Computed values

BaCa in Pm-3m, (110) surface, 16.4 Å film
functional: DFT-PBEsol
density of states within about 0.2 eV of the Fermi level: 1.673 states/eV per atom

HfNbC$_2$ (hafnium niobium carbide) in R-3m, neutral V$_\text{Nb}$ center, 28-atom cell
functional: DFT (r2SCAN)
density of states within about 0.4 eV of the Fermi level: 0.225 states/eV per atom

W2Si3C5 in P3m1, N substituting for C (site 5 of 5), 20% N
functional: DFT-PBEsol
lattice constant a: 3.047 Å
lattice constant c: 13.76 Å
mean distance from the doped site to its 4 nearest neighbours: 2.027 Å
change in volume per atom: -2.116 %

CuAg$_3$Br$_4$ (copper silver bromide) in P-43m
functional: r2SCAN+D4
formation energy: -0.50 eV per atom

PtS2, sheet
functional: GFN1-xTB (tight binding)
calculated band gap: 1.51 eV

(10-10) ZrSiC$_2$ surface in P6$_3$mc, 8.5 Å film
functional: DFT-PBE
electron affinity: 2.95 eV

GST-124 (GeSb$_2$Te$_4$) in R-3m, (10-11) slab, 11.0 Å film
functional: DFT-PBE
work function: 4.26 eV

Li-Ag-Sn compound Li$_2$AgSn in Fm-3m, Pb$_\text{Sn}$ center, 1 in 8
functional: MACE-MPA-0 (machine-learned potential)
substitution energy: 0.27 eV

Au-In compound Au$_3$In in Pmmn
functional: PBE+D3(BJ)
remark: doubtful: it includes the strain energy of another functional's geometry
formation energy: -0.12 eV per atom

ordered WS$_{1.5}$Se$_{0.5}$ in P3m1, P$_\text{S}$ center (site 3 of 3), 1 in 12
functional: PET-OMat-S+D3(BJ) (machine-learned potential)
substitution energy: 1.43 eV

ordered Hf$_{0.75}$Zr$_{0.25}$N in Pm-3m, O$_\text{N}$ center (next to 6 Hf), 1 in 16
functional: MACE-MPA-0 (machine-learned potential)
substitution energy: -1.22 eV

In$_3$Sb$_3$SeS$_2$Te$_6$, freestanding sheet
functional: r2SCAN+D4
remark: doubtful
electron affinity: 5.04 eV

HfNb$_3$C$_4$ (hafnium niobium carbide) in R-3m, neutral C$_\text{i}$ center, 32-atom cell
functional: DFT (r2SCAN)
density of states within about 0.4 eV of the Fermi level: 0.292 states/eV per atom

Nb$_2$WVO$_8$ (niobium tungsten vanadium oxide) in P2/m, Se$_\text{O}$ center (next to 2 Nb and 1 W), 1 in 16
functional: RPBE
density of states within about 0.4 eV of the Fermi level: 0.491 states/eV per atom
spin polarisation near the Fermi level: 33.41 %
net spin moment of the cell: 4.179 μB
largest spin moment on one atom: 1.514 μB

TiZrSrBaO$_6$ in Pm
functional: AM05
hole mass (harmonic mean over directions): 1.323 m_e

Pt-In compound PtIn$_2$ in Fm-3m
functional: DFT (r2SCAN)
density of states within about 0.4 eV of the Fermi level: 0.403 states/eV per atom

(110) WGeSi surface in I4mm, 11.6 Å film
functional: PET-MAD-S 1.6 (machine-learned potential)
surface energy: 1.74 J/m²

Ge5SiN8 in I-4, neutral N vacancy (next to 3 Ge), 28-atom cell
functional: DFT-PBE
net spin moment of the cell: 1 μB
largest spin moment on one atom: 0.227 μB

ordered Sb$_2$Se$_{0.5}$Te$_{2.5}$ in P2/m, As$_\text{Se}$ center, 1 in 4
functional: r2SCAN+D3(BJ)
calculated widest gap near the Fermi level: 0.205 eV
calculated gap between filled and empty levels: 0.000 eV

LaFe$_2$Si$_2$ (lanthanum iron silicide) in I4/mmm, (101) slab, 15.0 Å film
functional: rVV10
remark: doubtful
work function: 4.60 eV

Ti$_2$TaNbO$_8$ (titanium tantalum niobium oxide) in Immm
functional: LAK
remark: doubtful: it includes the strain energy of another functional's geometry
energy of mixing from TiNbO4 and TiTaO4 in the Cmmm structure: -13.36 meV/atom

zinc gallium sulfide (ZnGa$_2$S$_4$), freestanding sheet
functional: DFT-PBEsol
lattice constant a: 3.655 Å
height between the outermost atoms: 8.967 Å

Ta-Zr-Nb-Sn compound Ta$_3$Zr$_2$NbSn$_2$ in Pm
functional: LAK
remark: doubtful: it includes the strain energy of another functional's geometry
energy of mixing from Ta3Nb3Sn2 and Ta3Zr3Sn2 in the Pmm2 structure: 14.76 meV/atom

(001) scheelite lanthanum orthoniobate surface, 8.8 Å film
functional: DFT (r2SCAN)
calculated band gap: 4.28 eV
lab value: bulk LaNbO4 (monoclinic fergusonite, C2/c): band gap = 4.35 eV (powder, UV-vis diffuse reflectance)